First-principles data

AgGaSi2AsP3 in P1 by HSE06 → computed E_gap 1.53 eV
KMo2O4 in P-1, temperature: 900, bands: hse06, carriers: electrons, doping: 19 by strained cells' levels (r2SCAN, without spin-orbit coupling) → electron deformation potential 1.8 eV
Ru3OsSi4 in R3 by r2SCAN → mean atomic volume 13.1 Å³ per atom
Pb2HfTiO6 in Pc by HSE06 → computed Eg (direct) 3.84 eV, computed Eg (with SOC) 3.59 eV
PbSnS2 in P2_1/c, temperature: 300 by r2SCAN+rVV10 → lattice thermal conductivity along [001] at 300 K obtained by solving the BTE with r2SCAN force constants 1.61 W/m·K [lab value: PbSnS2 (alloy, Pnma): thermal conductivity = 0.4 W/(m K) (95% dense, 295 K, laser flash)]
zirconium orthogermanate in I4_1/amd by r2SCAN → mean linear thermal expansion coefficient at 300 K within the full quasi-harmonic approximation (r2SCAN) 2.7 ppm/°C, degree of cancellation of the positive thermal expansivity contribution by negative-γ phonon modes at T = 300 K (r2SCAN meta-GGA) 26 %
MgZn4InAlO8 in P2_1/c by r2SCAN → vertical energy gap from the conduction band edge to the next band up 1.07 eV, smallest energy separation to the next band among states near the valence band maximum 0.00 eV, hole effective mass in the lightest direction 1.50 m_e, magnitude of the exchange splitting of the valence band edge 0.00 eV, VB1–VB2 splitting at the VBM 0.01 eV
Cd3MnO4 in I4/mmm by r2SCAN+U → crystallographic density Dx 7.53 g/cc
wurtzstannite copper cadmium germanium sulfide by r2SCAN → crystallographic density Dx 4.62 g/cc, energy above the convex hull of competing phases -4 meV per atom, cohesive energy Ec 3.59 eV atom⁻¹ [lab value: density = 4.6 g/cm³ (orthorhombic, from X-ray cell)]
Li2CrVO4 in P2/m by r2SCAN+U → shear modulus 84 GPa, elastic modulus (E) 209 GPa
CdZnGe2As4 in I-4, (100) surface by r2SCAN+rVV10 → surface energy 0.79 J/m2
Cu6Zn6Al in I4/mmm, (1 1 2) surface plane by r2SCAN → work function Φ 4.64 eV
Tl2Cd2O3 in P2_1/c by HSE06 → computed Eg (direct) 1.19 eV, crystallographic density Dx 8.53 g/cc, energy above the convex hull of competing phases 183 meV per atom
Ra2PbTiO6 in P6_3/mmc by r2SCAN → vertical energy gap from the conduction band edge to the next band up 0.41 eV, smallest energy separation to the next band among states near the valence band maximum 0.00 eV, hole effective mass in the lightest direction 5.03 m_e, mh* along the heaviest direction 22.72 m_e, magnitude of the exchange splitting of the valence band edge 0.00 eV, VB1–VB2 splitting at the VBM 0.03 eV
γ′-gallium monoselenide in R-3m, temperature: 900, bands: hse06, carriers: holes, doping: 19 by r2SCAN's bands fitted to HSE06's (with spin-orbit coupling) → HSE06 band gap of the underlying bands, including spin–orbit coupling 2.11 eV
Sb4Se5S in R3m by r2SCAN+rVV10 → magnetization M 0.00 Bohr magnetons per atom
CuAu2TaTe4 in P-42m, (1 1 1) surface plane by r2SCAN → surface energy 0.41 J/m2
Sn5As2Te2 in P-3m1 by r2SCAN+rVV10 → formation energy -0.15 eV atom⁻¹
YZr2Pt2AuSb4 in I-42d by r2SCAN with independent particles and HSE06's gap, at long wavelengths → long-wavelength birefringence in the independent-particle approximation 0.052, static refractive index in the independent-particle approximation 5.02
phosphonium bromide in P4/nmm by r2SCAN+rVV10 → bulk modulus B 21 GPa
Ti3VRu in R3m by r2SCAN → mean atomic volume 15.3 Å³ per atom
Mg3SiB4 in P-6m2 by r2SCAN → formation energy -0.09 eV atom⁻¹
hexagonal diyttrium dioxide sulfide, temperature: 300 by Boltzmann equation in PET-MAD, on a structure that the potential relaxed and DFT didn't → off-diagonal share of the lattice thermal conductivity at 300 K in an MLIP-based BTE calculation 0.92 %, relative weight of the four-phonon channel in the scattering of phonons that carry heat, from MLIP-based Boltzmann transport at 300 K 3.9 %, phonon mean free path at which the normalized cumulative κL reaches 0.5 (BTE with an MLFF, T = 300 K) 42.4 nm, lattice thermal conductivity κa at 300 K (Boltzmann transport, ML potential) 15.44 W/m·K, MLIP-BTE κl ∥ b at 300 K 15.44 W/m·K, κL along c at 300 K (MLIP-BTE) 10.89 W/m·K
TiVO3 in R32 by r2SCAN+U with independent particles and r2SCAN+U's gap, where absorption reaches 1 per μm (remark: by direct transitions alone, 0.20 eV above the indirect gap) → optical absorption edge taken at α = 1 μm⁻¹ 0.98 eV